DFT results

At the DFT-PBE level, rhombohedral InScN2 (R-3m) shows an a-axis lattice constant of 3.269 Å, a length of lattice vector c of 31.76 Å, a D_calc of 6.367 g/cm^3 and a ⟨dNN⟩ of 2.291 Å.
According to DFT (r2SCAN), AlTa3C2 MAX phase ((0001)-plane biaxial strain: +1%) has an electronic DOS in a window of about ±0.4 eV centered on the Fermi energy of 0.210 states/eV per atom.
At the DFT (r2SCAN) level, GeSi3 (P-4m2) (+2.4% biaxial strain in the (100) plane) (remark: without LO-TO splitting) shows a top zone-centre optical mode of 481 cm^-1. Experiment gives Si0.75Ge0.25 (diamond-type random alloy, Fd-3m) a highest zone-centre phonon of 502 cm⁻¹ (film, 300 K, Raman scattering).
According to PW91, an isolated sheet of GaSe (gallium selenide) (uniaxial Δa/a0 = -0.5%, with a the shortest lattice vector) has a calculated energy band gap of 1.8 eV.
At the DFT-PBEsol level, tetragonal AlCuTi2 (P4/mmm) shows a mean atomic volume of 15 Å^3/atom.
According to DFT-PBE, LaFe3Sn2 (P6/mmm) (on the lattice of LaRu3Sn2) has a magnetization M of 1.1 Bohr magnetons per atom.
According to TPSS, Al3AsSb2 (P-4m2) (+2.25% uniaxial strain along [001]) has a calculated energy band gap of 0.9 eV.
According to HSEsol, WVS4 (P-6m2) has a magnetization M of 0.2 Bohr magnetons per atom.
At the DFT (LDA) level, zinc-blende GaP (F-43m) (+1% biaxial strain in the (110) plane) shows a mean atomic volume of 20 Å^3/atom. In the lab, unstrained GaP (F-43m) shows a volume of 20.24 Å³/atom (diffraction).
At the DFT-PBEsol level, monoclinic GaB4As5 (Cm) shows a me* of 0.29 m0.
At the hybrid DFT (HSE06) level, an isolated sheet of MoSSe (uniaxially strained in-plane by +2%, normal to a shortest lattice vector) shows a calculated energy band gap of 2.1 eV.
At the PBE0@PBE level, orthorhombic germanium monosulfide ((100)-plane biaxial strain: +3%) shows a calculated lowest direct band-gap energy E_dir of 2.683 eV. Experimentally, unstrained GeS (Pnma) has a smallest direct gap of 1.7 eV (single crystal, 20 K, photoreflectance).
According to PET-OMat-S (machine-learned potential), monoclinic Ru7IrGe2Si6 (Pm) has a mean atomic volume of 14 Å^3/atom.
According to DFT (r2SCAN), tetragonal Ni2CaB2O6 (I-42m) has a highest spin magnetic moment among all atomic sites of 1.650 μ_B.
At the PET-OMAD-S (machine-learned potential) level, trigonal VTiZrN3 (P3m1) shows a mean atomic volume of 10 Å^3/atom.
According to PBE+D3(BJ), ReTe2 (Pnma) has an electronic DOS in a window of about ±0.4 eV centered on the Fermi energy of 0.550 states/eV per atom.
According to DFT (r2SCAN), orthorhombic Rh5Ti3 (Pbam) (+2.25% [100]/[001] shear strain) has a ⟨dNN⟩ of 2.552 Å, a shortest center-to-vertex distance in the Rh coordination polyhedron of 2.518 Å and a distance from Rh to its farthest first-shell neighbor of 2.993 Å.
At the PET-OMAD-S (machine-learned potential) level, Re3N (P-6m2) (+2% biaxial strain in the (11-20) plane) shows a mean atomic volume of 12 Å^3/atom.
At the PBE+D3(BJ) level, monoclinic Ga3TeSe2 (Cm) ((001)-plane biaxial strain: -3.6%) shows an a-axis lattice constant of 15.70 Å, a b lattice parameter of 3.748 Å, a length of lattice vector c of 12.04 Å, a D_calc of 5.516 g/cm^3, a ⟨dNN⟩ of 2.469 Å and a shortest center-to-vertex distance in the Ga coordination polyhedron of 2.411 Å.
At the DFT-PBE level, monoclinic ScGa3O6 (Cm) (P = 4 GPa) shows a mean atomic volume of 11 Å^3/atom.
According to HSEsol, HfZr3N4 (Pm-3m) has a calculated energy band gap of 0.0 eV.
At the PBEsol+SOC level, tetragonal Mg4Sb2Se (P4/mmm) shows an electronic DOS in a window of about ±0.2 eV centered on the Fermi energy of 0.388 states/eV per atom.
According to DFT-PBEsol, LaNi3 (R-3m) (at 12 GPa) has an a-axis lattice constant of 4.846 Å, a length of lattice vector c of 23.97 Å, a D_calc of 9.659 g/cm^3, a ⟨dNN⟩ of 2.495 Å and a d_avg (Ni site to first-shell neighbours) of 2.606 Å. Experimentally, LaNi3 (hexagonal, R-3m) at ambient pressure has a = 5.083, c = 25.09 Å.
According to PBE+D3(BJ), B3 beryllium sulfide has a hole eff. mass (directional harmonic avg.) of 0.459 m0.